Crystal, Symmetry, System, Theory, Result, measured
SrRuTeO6, P-31c, -, PBEsol+DMFT, largest lasting moment of a d shell in the paramagnet 1.733 μB; largest instantaneous moment of a d shell 2.087 μB, -
Li2InScSSe3, P1, -, HSE06, formation energy -1.33 eV/atom, -
alpha-cadmium sulfate, Pmn21, -, PBEsol, volume 12.3 Å³/atom, volume 12.12 Å³/atom (diffraction)
Nb2RuIrO8, Imm2, -, PBEsol, volume 11.1 Å³/atom, -
Mg2Ge5ZnO8, P4mm, under 0.5 GPa pressure, HSE06, theoretical smallest direct gap 1.933 eV; median energy of the optical transitions 6.827 eV, -
Ba2Hf13O22, Cmce, -, r2SCAN+rVV10, density of states within about 0.4 eV of the Fermi level 0.270 states/eV per atom, -
cubic cesium lead chloride, -, [110] axis strained uniaxially by +1%, PET-OMAD-S (machine-learned potential), volume 35.5 Å³/atom, unstrained CsPbCl3 (Pm-3m): volume 35.22 Å³/atom (diffraction)
C9H7N3OSe, P-1, -, rVV10, formation energy -0.13 eV/atom, -